Calculated properties

Formula  Symmetry  System  Method  Remark  Volume [Å³ per atom]  experimental value
Ti4Bi2Sb5As  Amm2  -  DFT-HSE06  -  21.2  -
cubic CaZrF6  Fm-3m  -  r2SCAN+rVV10+SOC  -  19.3  -
Ti2W  I4/mmm  +1.5% biaxial strain in the (001) plane  DFT-r2SCAN  -  16.7  -
AlB2P3  P3m1  +1.5% uniaxial strain along [0001]  DFT (LDA)  -  14.0  -
CaNiGeSi2  I4mm  -  mBEEF  -  16.6  -
La2Se2S  R-3m  -  r2SCAN+D3(BJ)  -  31.7  -
Mg2CdHgZnS5  Cm  -  AM05+U  -  22.8  -
WTi5N3  P3m1  -  MACE-MPA-0 (machine-learned potential)  -  12.4  -
CaInCrF6  P312  -  DFT-HSE06  -  18.2  -
alpha-MgH2  P42/mnm  -  DFT (LDA)  -  9.7  volume 10.27 Å³/atom (diffraction)
Sn2CSi  P-6m2  -  DFT-PBEsol  -  21.2  -
Ta2WMoC4  Amm2  -  r2SCAN+SOC  -  10.9  -
InGaAlN3  P3m1  -3% biaxial strain in the (11-20) plane  DFT-r2SCAN  -  11.9  -
IrRhCdAl  F-43m  -  PET-OMat-S (machine-learned potential)  -  15.3  -
AgInTe2 (silver indium telluride)  R3m  -  DFT-r2SCAN  -  34.3  AgInTe2 (I-42d): volume 33.02 Å³/atom (diffraction)
CaLaFe2C2  Imma  -  DFT-PBEsol  -  16.0  -
Pd3CoAg2  P4/mmm  -  DFT-HSE06  -  15.4  -
Nb3WB4  Cm  -  PET-OMat-S (machine-learned potential)  -  11.3  -
Fe2CrCSn  P4/mmm  -  DFT-HSE06  doubtful  14.2  -
CsLaTe2  R3m  +1.2% uniaxial strain along [11-20]  MACE-MPA-0+D3(BJ) (machine-learned potential)  -  42.9  -
HfZrN2O  I4mm  -  DFT (LDA)  -  16.9  -
GaAlBNAs2  Cm  -  DFT-r2SCAN  -  15.8  -
Ca4BiTe2I  I4/mmm  -  DFT-r2SCAN  -  33.5  -
hcp aluminum  -  -  BEEF-vdW  -  16.4  Al (Fm-3m): volume 16.41 Å³/atom (diffraction)